With vdW-DF2, we obtain for orthorhombic BeSiN2 (Pna21) a mean atomic volume of 8.7 A^3/atom. Experimentally, it has a volume of 8.36 Å³/atom (diffraction).
With AM05, we obtain for Ba3Ho2P4S16 (Pbcn) a mean atomic volume of 24.8 A^3/atom. When it is measured, the volume is 24.58 Å³/atom (293 K, diffraction).
Calculations on CaGa2O4 (Pna21) with HSEsol yield a mean atomic volume of 12.8 A^3/atom. Measurements on it find a volume of 12.69 Å³/atom (diffraction).
With r²SCAN, we obtain for CsCl-type ScAl a mean atomic volume of 19.2 A^3/atom.
With BLYP, we obtain for Fe2SiO4 olivine a mean atomic volume of 11.4 A^3/atom. Measurements on Fe2SiO4 (Pnma) find a volume of 10.91 Å³/atom (77 K, diffraction).
Calculations on CaTi2O4-type MgCr2O4 with optB86b-vdW yield a mean atomic volume of 9.3 A^3/atom. When MgCr2O4 (Fd-3m) is measured, the volume is 10.33 Å³/atom (diffraction).
Calculations on YCd4O(BO3)3 (Cm) with vdW-DF3-opt2 yield a mean atomic volume of 11.9 A^3/atom. When it is measured, the volume is 11.94 Å³/atom (293 K, diffraction).
With HSE, we obtain for Nd3Te4 (I-43d) a mean atomic volume of 30.8 A^3/atom. In the lab, it shows a volume of 29.95 Å³/atom (diffraction).
With BEEF-vdW, we obtain for half-Heusler HfPtSn a mean atomic volume of 21.9 A^3/atom. In experiments on it, the volume is 20.94 Å³/atom (diffraction).
With revTPSS, we obtain for CsSc(SeO3)2 (Pnma) a mean atomic volume of 18.0 A^3/atom. When it is measured, the volume is 17.12 Å³/atom (298 K, diffraction).
Calculations on CsYHgSe3 (Cmcm) with BEEF-vdW yield a mean atomic volume of 33.5 A^3/atom. In the lab, it shows a volume of 30.65 Å³/atom (153 K, diffraction).
Calculations on TlBiTe2 (R-3m) with RPBE yield a mean atomic volume of 38.4 A^3/atom.